Simulation summary

GW (G0W0@HSE06) run on zircon-type TaBO4, start: HSE06 finished: calculated band gap = 6.04 eV
HSE06 run on Na7Lu8AuS16 (Cm, No. 8), without spin polarization finished: calculated band gap = 2.82 eV
HSE06 run on Mg26CoO27 (Fm-3m, No. 225) finished: calculated band gap = 4.34 eV
r2SCAN+rVV10 run on LiSn3 (I4/mmm) finished: calculated band gap = 0.00 eV
HSE06 run on MgO (Fm-3m) finished: calculated band gap = 6.61 eV; vs observed: band gap 7.77 eV (reflectance)
r2SCANh run on Ga16PN15 (P3m1, No. 156) finished: calculated band gap = 2.09 eV
HSE06 run on Na7Lu8PtS16 (P1) finished: calculated band gap = 1.65 eV
HSE06 run on Ga27As26P (F-43m) finished: calculated band gap = 1.41 eV
HSE06 run on Zr2ON2 (C2/m) finished: calculated band gap = 2.89 eV
r2SCAN+rVV10 run on MgOs3B4 (Cmcm) finished: calculated band gap = 0.00 eV
HSE06 run on Zn16SbS15 (I-43m, No. 217) finished: calculated band gap = 0.00 eV
HSE06 run on Zn16PoS15 (I-43m, No. 217) finished: calculated band gap = 2.79 eV
HSE06 run on Ba2AgO2Br (R-3m, No. 166) finished: calculated band gap = 3.97 eV
an optimally tuned hybrid run on beta-V2O5 finished: calculated band gap = 2.86 eV; vs observed: V2O5 (Pmmn): band gap 2.1 eV
HSE06 run on Na7Lu8MgS16 (R-3m, No. 166) finished: calculated band gap = 0.00 eV
HSE06 with spin-orbit coupling run on Ga15SbN16 (P3m1, No. 156) finished: calculated band gap = 1.67 eV